First-principles data

Crystal & Space group & System & Method & Remark & Result & experiment \\
\hline
tetrataenite (NiFe) & - & +2.4% biaxial strain in the (001) plane & LDA & - & net spin moment 1.6 Bohr magnetons per atom & unstrained Fe0.5Ni0.5 (alloy, Fm-3m): saturation moment per atom 1.69 μB (experimental value quoted from Swartzendruber et al.) \\
monoclinic ordered Ge$_{0.5}$Si$_{2.5}$N$_4$ & Pm & - & MACE-MPA-0 (machine-learned potential) & - & mean atomic volume 11 A^3/atom & - \\
orthorhombic MnAu$_3$ & Cmmm & - & TPSS & not the ground state & density of states within about 0.2 eV of the Fermi energy 0.419 states/eV per atom; Fermi velocity averaged over the Fermi surface 6.166 10⁵ m/s; spin polarization near E$_F$ -28.32 %; largest on-site spin moment 4.000 μ_B & - \\
rhombohedral Ca$_2$MgZn$_3$O$_6$ & R3 & - & PBEsol & doubtful & harmonic mean of the directional hole effective masses 0.869 m_0 & - \\
MoS$_2$ & - & sheet, on the lattice of MoSe2 & HSE03 & - & calculated direct gap E$_g$,dir 1.639 eV & - \\
tetragonal rutile SnO$_2$ & - & -1.5% uniaxial strain along [001] & PBEsol & - & lowest optical phonon frequency at Γ (imaginary shown as negative) 99.75 cm⁻¹ & - \\
Pb2HfTiO6 & P4mm & - & r²SCANh & - & calculated direct gap E$_g$,dir 4.004 eV & - \\
HfSiO4 & I-4m2 & - & PBEsol & - & harmonic mean of the directional hole effective masses 5.214 m_0 & - \\
tetragonal BaLaCo$_2$O$_6$ & P4/mmm & spins alternating (001) planes & PBE & doubtful: it includes the strain energy of another functional's geometry & energy difference ΔE relative to the calculation started from ferromagnetic (FM) order 92.22 meV per Co atom & - \\
tetragonal AlGe$_2$TaO$_6$ & P4/mmm & - & PBEsol & - & formation energy from the elements -2.0 eV per atom & - \\
Nb2AsP & Pc & -1.5% uniaxial strain along [100] & PET-OMAD-S (machine-learned potential) & - & strain energy E$_s$ 3.641 meV atom⁻¹; tension-positive uniaxial stress -4.705 GPa & - \\
ScB2P3 & Cmcm & - & rev-vdW-DF2 & - & formation energy from the elements -0.3 eV per atom & - \\
WZ InP & - & - & PBEsol & - & calculated direct gap E$_g$,dir 0.628 eV & InP (P63mc): band gap 1.42 eV (nanostructure, 300 K, photoluminescence) \\
monoclinic ZrTiSn$_2$S$_8$ & P2/m & on the lattice of ZrTiSn2Se8 & PBE+D3(BJ) & - & mean nearest-neighbor separation 2.545 angstrom; ⟨d⟩ from the S site to its 3 NNs 2.585 angstrom & - \\
monoclinic ZrNb & P2$_1$/m & - & vdW-DF & - & density of states within about 0.2 eV of the Fermi energy 1.563 states/eV per atom; Fermi velocity averaged over the Fermi surface 2.900 10⁵ m/s & - \\
tetragonal ScGaAl$_2$P$_4$ & P4/mmm & +2% biaxial strain in the (001) plane & MACE-MPA-0 (machine-learned potential) & - & strain energy E$_s$ 8.553 meV atom⁻¹; mean biaxial stress (tension positive) 3.740 GPa & - \\
BiSbTe3 & P21/m & +0.5% biaxial strain in the (001) plane & LDA & - & strain energy E$_s$ 0.330 meV atom⁻¹; mean biaxial stress (tension positive) 0.315 GPa & - \\
ScBN2 & P3m1 & on the lattice of AlBN2 & PBEsol & - & mean nearest-neighbor separation 1.604 angstrom; ⟨d⟩ from the Sc site to its 4 NNs 1.897 angstrom & - \\
δ2-MoN & - & +1.5% biaxial strain in the (11-20) plane & r2SCAN & - & mean atomic volume 10 A^3/atom & unstrained MoN (P63mc): volume 10.01 Å³/atom (diffraction) \\
rhombohedral HfPd$_4$AuZn$_2$ & R$\bar{3}$m & - & PET-MAD-S 1.6 (machine-learned potential) & - & formation energy from the elements -0.5 eV per atom & - \\
rhombohedral Mg$_2$GeSiO$_6$ & R3 & - & rigid-ion Morse (force field) & - & modulus of rigidity (Hill average) 88.38 GPa; Young's modulus (Voigt–Reuss–Hill average) 230.2 GPa; c$_{11}$ 382.4 GPa; c$_{12}$ 158.6 GPa; c$_{13}$ 88.77 GPa; c$_{33}$ 327.3 GPa & - \\
orthorhombic ordered W$_{0.5}$Mo$_{0.5}$N & Pmm2 & +6.75% shear strain between [010] and [100] & AM05 & - & density of states within about 0.2 eV of the Fermi energy 0.528 states/eV per atom; Fermi velocity averaged over the Fermi surface 5.229 10⁵ m/s; strain energy E$_s$ 19.28 meV atom⁻¹; σ$_{shear}$ 8.783 GPa & - \\
tetragonal SiC$_3$ & P$\bar{4}$m2 & +3% biaxial strain in the (001) plane & PBEsol & - & total (electronic + ionic) dielectric constant 9 & - \\
tetragonal ordered W$_{0.5}$Mo$_{0.5}$S$_3$ & P4mm & - & PET-MAD-S 1.6 (machine-learned potential) & doubtful: it relaxed to a cell whose proportions differ from the given one's by over 8% & modulus of rigidity (Hill average) 23.73 GPa; Young's modulus (Voigt–Reuss–Hill average) 60.40 GPa; c$_{11}$ 136.0 GPa; c$_{12}$ 93.79 GPa; c$_{13}$ 11.65 GPa; c$_{33}$ 32.16 GPa & - \\